{"formula": "NiZnS2", "sg": "No. 12", "xc": "PET-OMat-S (machine-learned potential)", "remark": "without LO-TO splitting", "highest zone-center phonon [cm-1]": 364}
{"formula": "ScGaAl2Sb4", "sg": "No. 8", "xc": "DFT-r2SCAN", "formation energy [eV/atom]": -0.30}
{"formula": "ordered WSe1.5S0.5", "case": "nanosheet", "xc": "GFN1-xTB (tight binding)", "hole mass (harmonic mean over directions) [m_e]": 0.785}
{"formula": "K2TaNbO6", "sg": "No. 123", "xc": "DFT-r2SCAN", "remark": "doubtful: it includes the strain energy of another functional's geometry", "formation energy [eV/atom]": -2.86}
{"formula": "rock-salt GeC", "sg": "No. 225", "xc": "DFT-r2SCAN", "density of states within about 0.2 eV of the Fermi level [states/eV per atom]": 0.394, "mean Fermi velocity [10⁵ m/s]": 7.134, "shear modulus (Hill average) [GPa]": 126.9, "Young's modulus (Hill average) [GPa]": 310.1, "elastic constant C11 [GPa]": 304.6, "elastic constant C12 [GPa]": 126.6}
{"formula": "GaTaCGe", "sg": "R3m", "xc": "PET-OMAD-S (machine-learned potential)", "elastic constant C44 [GPa]": 10.36}
{"formula": "NbMnB4", "sg": "No. 47", "xc": "DFT (LDA)", "density of states within about 0.4 eV of the Fermi level [states/eV per atom]": 0.410, "largest spin moment on one atom [μB]": 1.796}
{"formula": "In6GaNAs6", "sg": "No. 160", "xc": "DFT-PBEsol", "density of states within about 0.4 eV of the Fermi level [states/eV per atom]": 0.109}
{"formula": "WNbVSi6", "sg": "No. 3", "xc": "DFT-PBE", "volume [Å³/atom]": 13.7}
{"formula": "HfSnS2Se2", "case": "nanosheet, +2% uniaxial strain in its plane, at right angles to a shortest lattice vector", "xc": "MS2", "remark": "doubtful", "ionization potential [eV]": 6.25}
{"formula": "wurtzite HgSe", "xc": "PBE+D3(BJ)", "elastic Debye temperature [K]": 134.1, "expt.": "HgSe (zincblende, F-43m): Debye temperature = 151 K (from elastic constants, low-temperature limit)"}
{"formula": "AuCuSn2", "sg": "No. 187", "case": "-3% uniaxial strain along [1-100]", "xc": "DFT-PBEsol", "density of states within about 0.2 eV of the Fermi level [states/eV per atom]": 0.348, "energy relative to the unstrained cell [meV/atom]": 4.778, "uniaxial stress, positive in tension [GPa]": -2.156}
{"formula": "Ti3Ni5", "sg": "Im-3m", "xc": "SevenNet-l3i5 (machine-learned potential)", "lowest optical phonon at the zone centre (negative if imaginary) [cm⁻¹]": -108.6}
{"formula": "GeSe", "case": "nanosheet, +2.25% biaxial strain in its plane", "xc": "HSEsol", "electron affinity [eV]": 4.33}
{"formula": "AuCuInBi", "sg": "No. 156", "xc": "DFT-PBEsol", "density [g/cm³]": 11.34, "mean distance to the nearest neighbour [Å]": 2.678, "lattice constant a [Å]": 4.327, "lattice constant c [Å]": 5.277, "mean distance from the In site to its 6 nearest neighbours [Å]": 2.811}
{"formula": "TiNbN2", "sg": "No. 123", "case": "+0.8% biaxial strain in the (110) plane", "xc": "DFT-r2SCAN", "lattice constant a [Å]": 3.076, "lattice constant c [Å]": 4.359, "density [g/cm³]": 6.795, "mean distance to the nearest neighbour [Å]": 2.163, "shortest distance from Ti to its first shell of neighbours [Å]": 2.163, "longest distance from Ti to its first shell of neighbours [Å]": 2.187}
{"formula": "Ba2RuSnO6", "sg": "No. 123", "case": "on the lattice of Sr2RuSnO6", "xc": "DFT-PBE", "mean distance to the nearest neighbour [Å]": 2.171, "mean distance from the Ba site to its 12 nearest neighbours [Å]": 2.856}
{"formula": "Ga6AlP2As5", "sg": "Cm", "case": "+1% uniaxial strain along [100]", "xc": "DFT-PBEsol", "energy relative to the unstrained cell [meV/atom]": 0.589, "uniaxial stress, positive in tension [GPa]": 0.863}
{"formula": "CuCr4FeS8", "sg": "No. 216", "xc": "DFT-PBE", "formation energy [eV/atom]": -0.65}
{"formula": "YHf2Nb", "sg": "No. 25", "xc": "DFT-PBE", "density [g/cm³]": 9.666, "mean distance to the nearest neighbour [Å]": 3.072, "lattice constant a [Å]": 3.180, "lattice constant b [Å]": 5.079, "lattice constant c [Å]": 5.731, "mean distance from the Nb site to its 12 nearest neighbours [Å]": 3.178}
{"formula": "AlB2P2Sb", "sg": "No. 156", "xc": "DFT-PBE", "bulk modulus [GPa]": 101}
{"formula": "SbTaBr8", "sg": "No. 10", "xc": "r²SCAN+D3(BJ)-ATM", "formation energy [eV/atom]": -1.01}
{"formula": "rock-salt HfN", "case": "at 3 GPa", "xc": "DFT-PBE", "volume [Å³/atom]": 11.5, "expt.": "HfN (Fm-3m) at ambient pressure: volume = 11.53 Å³/atom (diffraction)"}
{"formula": "Co2Si", "sg": "P63/mmc", "case": "on the lattice of Pd2Si", "xc": "DFT (LDA)", "density of states within about 0.2 eV of the Fermi level [states/eV per atom]": 1.826, "spin polarisation near the Fermi level [%]": -60.01, "largest spin moment on one atom [μB]": 1.267}